Computed values

tetragonal Bi2NiLa (P4/nmm), on the lattice of LaPdBi2 by SevenNet-l3i5 (machine-learned potential) -> lowest optical phonon at the zone centre (negative if imaginary) -34.57 cm⁻¹
tetragonal NiYSi (P4/nmm) by PET-OMat-S (machine-learned potential) -> bulk modulus 98 GPa
orthorhombic Al2Ru (Fddd), -2% biaxial strain in the (001) plane by N12-SX -> calculated smallest direct gap 1.897 eV, energy relative to the unstrained cell 15.91 meV/atom, mean in-plane stress, positive in tension -9.508 GPa
orthorhombic B3AlP3As (Amm2) by LDA -> volume 14.0 Å³ per atom
cubic IrPS (P213) by HSE06 -> calculated band gap 2.86 eV
CoPdO2 delafossite, +1% uniaxial strain along [0001] by HSE06 -> calculated band gap 0.00 eV [expt.: unstrained CoPdO2 (delafossite, R-3m): band gap 0 eV (metallic, no gap)]
trigonal Zn7HgS8 (P3m1) by PET-MAD-S 1.6 (machine-learned potential) -> volume 20.3 Å³ per atom
rhombohedral WNb2C2 (R3m) by optB88-vdW -> volume 12.6 Å³ per atom
orthorhombic Ni5Ag (Cmmm) by PBEsol -> density of states within about 0.4 eV of the Fermi level 1.532 states/eV per atom, spin polarisation near the Fermi level -58.72 %, highest zone-centre vibration of the computed cell 293.5 cm⁻¹, largest spin moment on one atom 0.587 μB
In4SeS3 (Cm) by r2SCAN50 -> calculated smallest direct gap 3.695 eV
CdZn2S3 (P3m1), at 1.5 GPa by QSGW -> calculated smallest direct gap 3.346 eV
Hf2TiIr9 (P-3m1) by PET-OMAD-S (machine-learned potential) -> bulk modulus 280 GPa
orthorhombic VLiMgO4 (Cmcm) by r2SCAN -> energy of formation -2.74 eV per atom
Sc2C (Fd-3m) by PET-OMAD-S (machine-learned potential) -> volume 17.2 Å³ per atom
orthorhombic Zn2Y3 (Cmmm) by PET-OMAD-S (machine-learned potential) -> volume 24.4 Å³ per atom
tetragonal Au3PS4 (I-42m) by r2SCAN+D4 (remark: doubtful: it includes the strain energy of another functional's geometry) -> energy of formation -0.02 eV per atom
tetragonal CuLaBaO4 (I4mm), +2% biaxial strain in the (001) plane by r2SCAN -> lowest optical phonon at the zone centre (negative if imaginary) 88.46 cm⁻¹
rhombohedral HfSnS4 (R3m) by r2SCAN+rVV10 -> mean electron mass 1.33 electron masses
trigonal Pb2Cd2SSe3 (P3m1) by TASK -> mean electron mass 0.68 electron masses
hexagonal CdRh3 (P63/mmc) by PBEsol (remark: without LO-TO splitting) -> top optical phonon 232 cm⁻¹
Sc2HfN2 (Immm) by mBEEF -> density of states within about 0.2 eV of the Fermi level 0.487 states/eV per atom
orthorhombic yttria (Pbcn), at 5 GPa by r2SCAN -> static permittivity 17.3 [expt.: Y2O3 (cubic, Ia-3) at ambient pressure: static permittivity 15]
cubic Y3MgC (Pm-3m) by r2SCAN -> density of states within about 0.2 eV of the Fermi level 1.227 states/eV per atom, shear modulus (Hill average) 37.17 GPa, Young's modulus (Hill average) 94.38 GPa, elastic constant C11 102.2 GPa, elastic constant C12 51.31 GPa, elastic constant C44 47.89 GPa
monoclinic Zr2Te3SeCl4 (Cm) by PBEsol (remark: doubtful: it relaxed to a cell whose proportions differ from the given one's by over 8%; without LO-TO splitting) -> top optical phonon 279 cm⁻¹
orthorhombic tin dioxide (Pbca) by PBEsol -> energy of formation -1.63 eV per atom [expt.: SnO2 (tetragonal, P42/mnm): formation enthalpy -580.7 kJ/mol (298 K)]
monoclinic Ag4SiGeSe6 (Cm) by PBEsol -> lowest optical phonon at the zone centre (negative if imaginary) 22.89 cm⁻¹
rhombohedral SnBaK2I6 (R3) by PBEsol -> mean electronic relative permittivity 4.001, long-wavelength refractive index (mean over directions) 2.000, birefringence (extraordinary less ordinary index) 0.007
orthorhombic WNbCN (Amm2) by HSE06 -> energy of formation -0.64 eV per atom
tetragonal PtNb2 (I4/mcm), at 9 GPa by PET-MAD-S 1.6 (machine-learned potential) (remark: without LO-TO splitting) -> top optical phonon 284 cm⁻¹
Cr2AlB (P63/mmc), +1.6% uniaxial strain along [11-20], other dimensions held by PBEsol -> lowest optical phonon at the zone centre (negative if imaginary) 112.8 cm⁻¹
BaCu2Si (Pmmn) by SevenNet-l3i5 (machine-learned potential) (remark: without LO-TO splitting) -> top optical phonon 329 cm⁻¹
rhombohedral NbLaCa2O6 (R3), at 16 GPa by CHGNet 0.3.0 (machine-learned potential) -> volume 13.1 Å³ per atom